DFT results

compound & space group & system & method & remark & result & experiment \\
\hline
AuLaO$_{3}$ & Pbcm & gap: HSE06 & the Bethe-Salpeter equation (on r2SCAN's bands, from HSE06's gap) & - & E$_{opt}$ (lowest bright exciton, band gap from HSE06) 3.17 eV & - \\
YTlTe$_{2}$ & P$\bar{3}$m1 & - & r2SCAN+rVV10 & - & magnetic moment per atom 0.00 μB/atom & - \\
AuCs$_{3}$Ge$_{4}$ & Pmmn & - & HSE06 & - & theoretical E$_{g}$ 1.32 eV & - \\
K$_{2}$Si$_{2}$O$_{5}$ & R3 & - & r2SCAN & - & density 2.68 g/cm^3; cohesive energy per atom 5.52 eV/atom & K2Si2O5 (orthorhombic): density 2.46 g/cm³ \\
NaMgF3 & Cmcm & - & r2SCAN+rVV10 & - & ΔE$_{f}$ -3.52 eV/atom & NaMgF3 (Pnma): formation enthalpy -1702 kJ/mol (powder, 298 K, precipitation calorimetry) \\
MnSeO$_{4}$ & Cmcm & - & HSE06 & - & theoretical E$_{g}$ 3.43 eV & - \\
Zr$_{2}$Sr$_{2}$BaO$_{7}$ & I4/mmm & - & r2SCAN & - & V/N 15.3 Å^3/atom & - \\
Ni$_{2}$Bi$_{5}$Sr$_{2}$Na$_{3}$O$_{18}$ & Cm & - & r2SCAN+U & - & V/N 14.5 Å^3/atom & - \\
Pb$_{2}$Ca$_{3}$Na$_{4}$O$_{9}$ & C2/m & - & r2SCAN & - & ΔE$_{f}$ -2.03 eV/atom & - \\
Fe$_{3}$LiK$_{2}$Se$_{4}$ & C2/c & - & r2SCAN & - & largest local moment 3.24 Bohr magnetons; spontaneous magnetization 0.00 T; energy change from FM to the most stable non-FM ordering -42 meV per magnetic atom & - \\
ReNaH$_{8}$ & Amm2 & - & r2SCAN & - & ΔE$_{f}$ -0.05 eV/atom & - \\
V$_{5}$SiSb$_{2}$ & I4/mcm & - & r2SCAN & - & magnetic moment per atom 0.00 μB/atom & - \\
HoRbO$_{2}$ & R$\bar{3}$m & - & HSE06 & 4f levels left out & theoretical E$_{g}$ 5.10 eV & - \\
V$_{4}$Fe$_{2}$O$_{13}$ & P4/m & - & r2SCAN & - & ΔE$_{f}$ -2.24 eV/atom & - \\
AuLi$_{3}$O$_{3}$ & P4$_{2}$/mnm & - & HSEsol & - & theoretical E$_{g}$ 3.77 eV & - \\
AlZn$_{2}$CsTe$_{4}$ & Cmc2$_{1}$ & - & r2SCAN & - & density 4.89 g/cm^3; energy above the convex hull of competing phases 92 meV/atom; cohesive energy per atom 2.74 eV/atom & - \\